| Compound | Space group | System | Theory | Remark | Result | experiment |
|---|---|---|---|---|---|---|
| BaCdTe2 | Pnma | - | r2SCAN | - | crystallographic density Dx 5.54 g/cm³; ΔE vs. competing phases 48 meV per atom; atomization energy per atom 3.21 eV atom⁻¹ | - |
| Ti₆Ru₆OsAl | R-3 | (10-10) surface | r2SCAN | - | workfunction 4.24 eV | - |
| zinc diiodide | I4₁/acd | Te incorporated on the I sublattice | the study of a defect (r2SCAN+rVV10, against HSE06's band edges) | - | mid-gap defect formation energy in the most favourable chemical-potential limit 1.29 eV | - |
| Cs₄TeO₅ | I4 | - | r2SCAN+rVV10 | - | crystallographic density Dx 5.35 g/cm³; atomization energy per atom 3.60 eV atom⁻¹ | - |
| Na2CuSb | Cmcm | - | HSE06 with spin-orbit coupling | - | difference between the direct and fundamental band gaps (HSE06+SOC) 0.28 eV; decrease in the HSE06 bandgap on including SOC 0.03 eV | - |
| NH₄Mo₃S₆·NH₃ | P1 | - | r2SCAN+rVV10 | - | total magnetic moment per atom 0.00 μB per atom | - |
| Cs₂PdAuI₅ | P4/mmm | - | r2SCAN | - | theoretical E_gap 0.00 eV | - |
| LuScPd | I41/amd | - | r2SCAN | - | modulus of rigidity 35 GPa; Young's modulus (Y) 93 GPa | - |
| Sc₇Ge₂B₁₀Bi | P3m1 | - | r2SCAN | - | total magnetic moment per atom 0.00 μB per atom | - |
| CsNbTeO₆ | P4₁22 | neutral vacancy on the O sublattice, O-rich | HSE06 | - | defect formation enthalpy ΔHf 2.16 eV | - |
| BaIn₂SiSe₂S₄ | P3₁ | - | HSE06+D3 | - | formation enthalpy -1.09 eV atom⁻¹ | - |
| RaSi₅PN₉ | Cc | - | HSE06 | - | theoretical Eg^SOC 5.35 eV | - |
| LaBeB5 | P4mm | - | r2SCAN+rVV10 | - | crystallographic density Dx 4.36 g/cm³; ΔE vs. competing phases 127 meV per atom; atomization energy per atom 6.09 eV atom⁻¹; DOS at EF 0.15 per eV per atom | - |
| Tb₄TaAl₁₂ | Im-3m | - | r2SCAN | 4f moments left out | total magnetic moment per atom 0.00 μB per atom | - |
| Sr₃AgAsTe₂ | P6₃/mmc | (21-30) surface | r2SCAN+rVV10 | perhaps lowered by a distortion | surface energy σ 0.79 J m⁻² | - |
| Nb₂Mn₂FeAl | Cmcm | - | r2SCAN | - | formation enthalpy -0.17 eV atom⁻¹ | - |
| Ba2ThO4 | Pbam | - | r2SCAN | - | theoretical min. direct gap 3.72 eV | - |
| KIr₂B₂ | I4/mmm | - | r2SCAN | - | bulk modulus 74 GPa | - |
| CaAlC | R-3m | - | r2SCAN+rVV10 | - | bulk modulus 79 GPa | - |
| K3SnTe3 | C2/m | - | r2SCAN+rVV10 | - | mean atomic volume 39.7 A^3/atom | K3SnTe3 (P21/c): volume = 40.08 Å³/atom (diffraction) |
| aluminium orthoborate | C2/c | Cl interstitial defect | r2SCAN+rVV10, against HSE06's band edges | - | donor ionization energy ΔED from the conduction band edge 4.97 eV; acceptor energy level EA measured from the top of the valence band 3.67 eV; distance of the deepest charge transition level from the closer band edge 3.67 eV | - |
| CaY₄Pt₃ | I4/mcm | - | r2SCAN | - | mean atomic volume 24.3 A^3/atom | - |
| luzonite-type In₀.₇₅Ga₀.₂₅As | P-43m | - | r2SCAN+rVV10 | - | formation enthalpy -0.36 eV atom⁻¹ | - |
| ordered Ge₀.₃₇₅Si₀.₆₂₅ | Pmma | - | HSE06 | - | theoretical min. direct gap 0.76 eV; theoretical Eg^SOC 0.70 eV | - |